Calculated properties

PBE run on A15 vanadium-gallium, uniaxial strain ∥ [001]: +0.75% finished: electronic density of states near the Fermi level (within about 0.2 eV) = 1.830 states/eV per atom, spin polarisation near the Fermi level = -4.26 %, maximum site-projected spin moment = 0.181 μB, strain energy Es = 0.432 meV atom⁻¹, uniaxial stress σ (positive in tension) = 1.166 GPa
rev-vdW-DF2 run on YAlN2 in R-3m finished: bulk modulus = 186 GPa
PBEsol run on RuNbO4 in Cmmm, uniaxial strain ∥ [010]: -2.4% finished: electronic density of states near the Fermi level (within about 0.2 eV) = 0.631 states/eV per atom, strain energy Es = 8.139 meV atom⁻¹, uniaxial stress σ (positive in tension) = -9.969 GPa
PET-OMat-S (machine-learned potential) run on W2MoC3 in P-6m2 finished: volume = 10.5 Å³/atom
PBEsol run on In2PSb in R3m, biaxially strained by -0.8% in the (11-20) plane finished: volume = 29.6 Å³/atom
PET-OMat-S+D3(BJ) (machine-learned potential) run on BiSbSTe2 in R3m finished: E_form = -0.27 eV atom⁻¹
PBEsol run on ScGa2AlO6 in R3 finished: a-axis lattice constant = 5.025 Å, lattice parameter c = 13.60 Å, crystal density = 5.149 g/cm3, ⟨dNN⟩ = 1.926 Å
PBE+D3(BJ) run on Sn2Pt3S2Se8 in P-3m1 finished: crystal density = 7.819 g/cm3, ⟨dNN⟩ = 2.574 Å, a-axis lattice constant = 3.771 Å, lattice parameter c = 26.19 Å, ⟨d⟩ from the Sn site to its 6 NNs = 2.666 Å
PBEsol run on Nb2TaGeO8 in Pmm2, external pressure of 2 GPa finished: a-axis lattice constant = 3.475 Å, unit cell dimension b = 3.496 Å, lattice parameter c = 10.22 Å, crystal density = 7.585 g/cm3, ⟨dNN⟩ = 2.048 Å, shortest Nb–neighbor distance in the first coordination shell = 1.964 Å
SevenNet-l3i5+D3(BJ) (machine-learned potential) run on lanthanum lutetium oxide in P3m1, uniaxial strain ∥ [0001]: -1.6% finished: strain energy Es = 1.255 meV atom⁻¹, uniaxial stress σ (positive in tension) = -1.742 GPa
PET-OMAD-S (machine-learned potential) run on Ni2PAs in P-6m2, +3% biaxial strain in the (0001) plane, other dimensions held finished: lowest Γ-point phonon frequency excluding acoustic modes (imaginary reported as negative) = 98.69 cm-1
PET-OMAD-S (machine-learned potential) run on Nb5Si3 in I4/mcm finished: volume = 15.8 Å³/atom [experimental value: volume 15.91 Å³/atom (diffraction)]
r2SCAN run on CaBaSn2O6 in P4/mmm, with the lattice vectors of CaPbSn2O6 finished: computed minimum vertical band gap = 3.090 eV
PBE run on Ni3AgCu2Sn2 in Pmm2 finished: a-axis lattice constant = 4.355 Å, unit cell dimension b = 5.720 Å, lattice parameter c = 4.661 Å, crystal density = 9.274 g/cm3, ⟨dNN⟩ = 2.649 Å, shortest Cu–neighbor distance in the first coordination shell = 2.636 Å
PBE run on InGaAl4N6 in Cm, biaxially strained by -3% in the (010) plane finished: computed band-gap energy = 2.44 eV
PET-OMAD-S (machine-learned potential) run on Au8S in Immm, input symmetry Immm finished: volume = 18.2 Å³/atom
PET-MAD-S 1.6 (machine-learned potential) run on B2 MgSc in Pm-3m, +1.6% uniaxial strain along [110] finished: strain energy Es = 1.501 meV atom⁻¹, uniaxial stress σ (positive in tension) = 1.290 GPa
PET-MAD-S 1.6 (machine-learned potential) run on Al4PN3 in P-43m, on the lattice of Ga4PN3 (remark: without LO-TO splitting) finished: maximum zone-center phonon frequency (no LO-TO splitting) = 572 cm-1
HSE06 run on HfTi3O8 in C2/m, +1.5% uniaxial strain along [001], other dimensions held finished: computed band-gap energy = 3.41 eV
PBEsol run on Au3CdPb in P3m1, uniaxial strain ∥ [11-20]: -1% finished: computed band-gap energy = 0.00 eV
r2SCAN run on palladium ditelluride in Pbca finished: computed band-gap energy = 0.00 eV [experimental value: PdTe2 (C6, P-3m1): band gap 0 eV (a metal, no gap)]
PBE run on VPt2Se4Te2 in P-3m1, external pressure of 4 GPa finished: magnetization M = 0.17 μ_B/atom
LAK run on LiIn in Pm-3m (remark: doubtful) finished: electronic density of states near the Fermi level (within about 0.2 eV) = 0.267 states/eV per atom
MACE-MPA-0 (machine-learned potential) run on SnC7 in Pmm2 finished: volume = 7.6 Å³/atom